Calculations on BSe [Fm-3m] with RPA@r²SCAN yield a relative total energy (R-3m phase taken as zero) of 1189 meV per atom.

With DFT-LDA, we obtain for Mg2Cd3ZnTe6 [C222] (remark: doubtful: it includes the strain energy of another functional's geometry) a ΔHf of -0.50 eV atom⁻¹.

With GGA-PBEsol, we obtain for MgSnO3 [Pnma] a ΔHf of -2.10 eV atom⁻¹.

With GGA-PBEsol, we obtain for K2AuBr2Cl2 [Cmmm] (-1.5% biaxial strain in the (001) plane) a lowest q = 0 optical phonon frequency ν_opt (minus sign if imaginary) of 49.51 cm-1.

With GGA-PBEsol, we obtain for Y2GeSi2 [Immm] a mean density of states in a window of roughly ±0.2 eV centred on EF of 0.288 states/eV per atom, a GH of 56.98 GPa, a VRH-averaged elastic modulus E of 140.1 GPa, a free-carrier plasma energy averaged over all directions of 3.854 eV, a mean ρ0 × λ over crystal directions of 22.96 10⁻¹⁶ Ω m² and a polycrystalline Poisson's ratio ν (Hill average) of 0.229.

Calculations on TiRu2Si [Fm-3m] with r²SCAN (remark: without LO-TO splitting) yield a top zone-centre optical mode of 302 cm-1.

With HSE, we obtain for Hf4Au4InGa3 [P-43m] a cell volume per atom of 20.7 Å^3/atom.

Calculations on LT-TiPtGe (at 12 GPa) with evGW0@r²SCAN yield a theoretical bandgap of 1.46 eV.

With HSE, we obtain for CsRb4I2Cl3 [Immm] a ΔHf of -1.90 eV atom⁻¹.

Calculations on FeTaF6 [Fm-3m] (+2% uniaxial strain along [001]) with r²SCAN (remark: doubtful: the run may have ended in a false, metastable or unconverged electronic or spin state) yield a lowest q = 0 optical phonon frequency ν_opt (minus sign if imaginary) of -523.8 cm-1.

With GGA-PBEsol, we obtain for CaPbF4 [P4/mmm] a highest Γ-point phonon frequency of the simulation cell of 364.9 cm-1 and a ΔH_mix relative to CaF2 (Fm-3m) and PbF2 (Fm-3m) of 19.22 meV per atom.

With GGA-PBEsol, we obtain for Y2Fe4Si3Ge [Amm2] (+2.4% biaxial strain in the (001) plane) a mean density of states in a window of roughly ±0.2 eV centred on EF of 0.795 states/eV per atom, a strain energy per atom of 12.45 meV per atom and a ⟨σ∥⟩ (tension positive) of 5.916 GPa.

Calculations on MgLaCuZn [F-43m] with r²SCAN yield a mass density of 5.749 g/cm3, a mean nearest-neighbor separation of 3.015 Å, a unit cell dimension a of 6.962 Å and a mean distance d_avg of the 8 nearest atoms from the La site of 3.015 Å.

Calculations on NaSe3 [Imm2] with r²SCAN yield a theoretical bandgap of 0.00 eV.

With DD-RSH-CAM, we obtain for B2PAs [P-4m2] (at 12 GPa) a theoretical smallest valence-to-conduction band gap at the same k-point of 1.918 eV.

Calculations on InP [P63/mmc] (at 2 GPa) with mBEEF yield a cell volume per atom of 20.5 Å^3/atom. Measurements on InP (F-43m) at ambient pressure find a volume of 25.03 Å³/atom (diffraction).